First-principles data

TiNbC$_{2}$ (Pmmn, orthorhombic) by SG4 => volume 10 Å³ per atom
RbLaS₂ (R3m, #160) by DFT (PBEsol) => volume 30 Å³ per atom; vs experiment: RbLaS2 (R-3m): volume 30.54 Å³/atom (293 K, diffraction)
Pt$_{4}$MoCr (P4/mmm, tetragonal) by MACE-MPA-0 (machine-learned potential) => volume 15 Å³ per atom
Al$_{2}$InScN$_{4}$ (R3m, rhombohedral) by DFT (PBEsol) => volume 10 Å³ per atom
FrK₂I₂Cl (Cm, #8) by DFT (PBEsol) => volume 43 Å³ per atom
wurtzite-derived Mg$_{2}$PN$_{3}$ by r2SCAN meta-GGA => volume 11 Å³ per atom; vs experiment: volume 10.87 Å³/atom (diffraction)
Ga$_{2}$TaTi$_{3}$C$_{2}$ (P3m1, trigonal) by BLYP => volume 15 Å³ per atom
HfZn3 (P4/mmm) by vdW-DF3-opt2 => volume 16 Å³ per atom
aluminum monotelluride (R$\bar{3}$m, rhombohedral), +1.5% biaxial strain in the (0001) plane by r²SCAN+rVV10 => volume 32 Å³ per atom
Sc$_{2}$Sr$_{3}$O$_{5}$S (P4/mmm, tetragonal) by r2SCAN meta-GGA => volume 16 Å³ per atom
antiperovskite Ba3SnO (Pm-3m) by DFT-LDA => volume 31 Å³ per atom; vs experiment: volume 32.34 Å³/atom (diffraction)
Zn$_{2}$ZrSc (P4/mmm, tetragonal) by DFT (PBEsol) => volume 18 Å³ per atom
Sn$_{3}$Ge$_{3}$N$_{8}$ (R$\bar{3}$m, rhombohedral) by PET-MAD-S 1.6 (machine-learned potential) => volume 12 Å³ per atom
GaAu$_{3}$Sr$_{2}$ (Pmm2, orthorhombic) by r2SCAN meta-GGA => volume 25 Å³ per atom
Zn$_{3}$Zr$_{2}$Ge (Pmm2, orthorhombic) by r²SCAN+SOC => volume 17 Å³ per atom
rhombohedral BaTiO3 (R3m), +0.8% biaxial strain in the (0001) plane by PBEsol+U (remark: doubtful) => volume 13 Å³ per atom; vs experiment: unstrained BaTiO3 (R3m): volume 12.84 Å³/atom (diffraction)
AlFeMnW (F$\bar{4}$3m, cubic), +1% biaxial strain in the (001) plane by HSE06 hybrid DFT => volume 12 Å³ per atom
WNbS$_{4}$ (P2/m, monoclinic) by r²SCAN+rVV10 => volume 19 Å³ per atom
body-centered cubic potassium by DFT (PBEsol) => volume 71 Å³ per atom; vs experiment: volume 75.62 Å³/atom (diffraction)
BiCaKI$_{6}$ (P312, trigonal), -0.8% biaxial strain in the (0001) plane by MACE-MPA-0 (machine-learned potential) => volume 49 Å³ per atom
L12 CoNi$_{3}$ (Pm$\bar{3}$m, cubic), +1.6% biaxial strain in the (001) plane by HSE06 hybrid DFT (remark: doubtful: the cells may be in different spin or electronic states, so their differences needn't come from the stated change) => volume 11 Å³ per atom
potassium cyanide (Pnma, orthorhombic) by HSE06 hybrid DFT => volume 40 Å³ per atom
GaAl$_{2}$In$_{3}$Sb$_{6}$ (P31m, trigonal), +0.75% biaxial strain in the (0001) plane by DFT-LDA => volume 31 Å³ per atom
MgSr$_{2}$Sb$_{2}$ (Cmc2$_{1}$, orthorhombic), -0.8% uniaxial strain along [001] by r2SCAN meta-GGA => volume 34 Å³ per atom